First-principles data

We ran MACE-MPA-0 (machine-learned potential) on WC-type tantalum nitride (-3% biaxial strain in the (0001) plane) and found that its elastic strain energy is 50.67 meV atom⁻¹ and its avg. in-plane stress (+ = tension) is -25.84 GPa. We ran MACE-MPA-0 (machine-learned potential) on Ru1 Se1 Te1 [Pmn2<sub>1</sub>, no. 31] and found that its E<sub>form</sub> is -0.37 eV/atom. We ran rigid-ion Morse (force field) on Zn2NiO3 [P-3m1] and found that its bulk modulus K is 192 GPa. When Sn4Se3Te [P4mm] is calculated with rev-vdW-DF2, the cell volume per atom is 28.8 Å^3/atom. When Al3 Ni1 Ru2 [Cmmm, no. 65] (+1.5% biaxial strain in the (001) plane) is calculated with SevenNet-l3i5 (machine-learned potential), the elastic strain energy is 5.035 meV atom⁻¹ and the avg. in-plane stress (+ = tension) is 4.002 GPa. We ran DFT-PBE on a 2D sheet of indium monoselenide (InSe) (+1.2% biaxial strain in its plane) and found that its E<sub>vac</sub> − E<sub>CBM</sub> is 4.64 eV. In the lab, Co0.75Mn0.25 (alloy, Fm-3m) shows an ordered moment of 0.6 μB (for Co, average moment). We ran DFT-PBEsol on Co3 Mn1 [R-3m, no. 166] and found that its mean Fermi velocity ⟨v<sub>F</sub>⟩ is 2.635 10⁵ m/s, its spin polarization around the Fermi energy is -40.67 % and its largest local spin magnetic moment μ<sub>spin</sub> is 2.704 μB. We ran optB88-vdW on C1 Si5 [I-4m2, no. 119] (-2% uniaxial strain along [001]) and found that its cell volume per atom is 16.5 Å^3/atom. When Ge1 Hf2 Si1 V2 [P4mm, no. 99] is calculated with DFT (r2SCAN), the average DOS within approximately ±0.2 eV of the Fermi level is 0.391 states/eV per atom. When Cd3ZnSe4 [Cmmm] is calculated with PET-MAD-S 1.6 (machine-learned potential), the E<sub>form</sub> is -0.62 eV/atom. When C2 Hf2 N3 Ti3 [Imm2, no. 44] (+1% biaxial strain in the (001) plane) is calculated with DFT (r2SCAN), the a-axis length is 3.151 Å, the lattice parameter b is 4.459 Å, the unit-cell parameter c is 15.47 Å, the crystal density is 8.655 g/cm^3, the average nearest-neighbour interatomic distance is 2.178 Å and the shortest Hf–X distance (X in the first shell) is 2.222 Å. When orthorhombic gadolinium scandate (+1.6% uniaxial strain along [010], other dimensions held) is calculated with DFT (r2SCAN), the net spin moment is 1.40 μB/atom. In experiments on ZnP2O6 (Cc), a = 7.635, b = 7.608, c = 16.335 Å (single crystal, 293 K, single-crystal X-ray diffraction, on the paper's own axes). In experiments on unstrained ZnP2O6 (amorphous), the density is 2.88 g/cm³ (melt-quenched glass). When zinc metaphosphate (ZnP<sub>2</sub>O<sub>6</sub>) [Cc, no. 9] (+2% uniaxial strain along [100]) is calculated with DFT-PBEsol, the a-axis length is 7.833 Å, the lattice parameter b is 7.631 Å, the unit-cell parameter c is 16.37 Å, the crystal density is 3.034 g/cm^3, the average nearest-neighbour interatomic distance is 1.564 Å and the shortest O–X distance (X in the first shell) is 1.490 Å. We ran MACE-MPA-0 (machine-learned potential) on Ni3 Ru1 Si4 [Pm, no. 6] and found that its cell volume per atom is 12.6 Å^3/atom. When Ga1 In1 O6 Sc2 [R3, no. 146] (-1% biaxial strain in the (11-20) plane) is calculated with DFT-PBEsol, the unit-cell parameter c is 13.84 Å, the crystal density is 5.503 g/cm^3, the average nearest-neighbour interatomic distance is 2.008 Å, the shortest O–X distance (X in the first shell) is 1.949 Å, the maximum distance from O to its first-shell neighbors is 2.278 Å and the (11-20) out-of-plane strain is 0.893 %. When Ag1 Ga1 [Pm-3m, no. 221] is calculated with PET-MAD-S 1.6 (machine-learned potential) (remark: without LO-TO splitting), the top zone-centre optical mode is 115 cm-1.